Simulation summary

CCdN2 (R-3m, rhombohedral), under biaxial strain of -1% in the (0001) plane / PET-MAD-S 1.6 (machine-learned potential) / volume 13.0 Å³/atom; vs observed: unstrained CCdN2 (R-3m): volume 13.10 Å³/atom (diffraction)
LiCdAs (P63mc) / GGA-PBEsol / volume 20.1 Å³/atom
Ag2GeHgS4 (I-42m, tetragonal), under biaxial strain of -3% in the (001) plane / GGA-PBEsol / volume 22.0 Å³/atom
TaNi2Al3 (P4/mmm) / SevenNet-0 (machine-learned potential) / volume 13.6 Å³/atom
CGeTiZr (P-6m2, hexagonal) / GGA-PBEsol / volume 14.6 Å³/atom
HInSe (P-1, triclinic) / LDA (remark: doubtful: it relaxed to a cell whose proportions differ from the given one's by over 8%) / volume 22.2 Å³/atom
N2S3O (Cc), at 2 GPa / rVV10 / volume 16.5 Å³/atom
CaTi2O4-type Al2MgO4, +0.5% uniaxial strain parallel to [001] / rigid-ion Morse (force field) / volume 8.5 Å³/atom; vs observed: unstrained Al2MgO4 (Fd-3m): volume 9.42 Å³/atom (diffraction)
Co2Si2Ta (I4/mmm, tetragonal) / LDA / volume 12.1 Å³/atom
GaScTa (P4/nmm, tetragonal) / r²SCAN / volume 19.4 Å³/atom
InTi5 (P-6m2, hexagonal), at a pressure of 10 GPa / r²SCAN / volume 16.8 Å³/atom
BaHfLaO6Sc (R3, rhombohedral) / GGA-PBEsol / volume 14.9 Å³/atom
La2PtRu3 (R-3m, rhombohedral) / BEEF-vdW / volume 19.6 Å³/atom
As3Cs2Mg4Na2Sb (I4mm, tetragonal), under biaxial strain of -3.6% in the (001) plane / PET-OMAD-S (machine-learned potential) / volume 28.7 Å³/atom
CuNi2Co (P4/mmm) / GGA-PBEsol / volume 10.6 Å³/atom
Pb4Cd2S3Se3 (C2/m) / GGA-PBEsol / volume 25.0 Å³/atom
LaPdMnGe2 (I-4m2) / r²SCAN / volume 19.6 Å³/atom
TiSe2 (P21/c) / LAK / volume 22.0 Å³/atom; vs observed: TiSe2 (P-3m1): volume 21.80 Å³/atom (diffraction)
Ag2GaLaS4 (I-4, tetragonal) / r²SCAN / volume 25.1 Å³/atom
LuO2 (P-1, triclinic) / HSEsol / volume 12.4 Å³/atom
Co4NiSc5 (P4/mmm, tetragonal) / HISS / volume 16.8 Å³/atom
Cs3FO4Te (P-43m, cubic) / r²SCAN+D4 / volume 25.9 Å³/atom
C2Sc3 (P-3m1, trigonal) / LDA / volume 15.5 Å³/atom
chalcopyrite CuGaSe2 (I-42d, tetragonal), -0.8% uniaxial strain parallel to [100] / CHGNet 0.3.0+D3(BJ) (machine-learned potential) / volume 21.6 Å³/atom; vs observed: unstrained CuGaSe2 (I-42d): volume 21.76 Å³/atom (293 K, diffraction)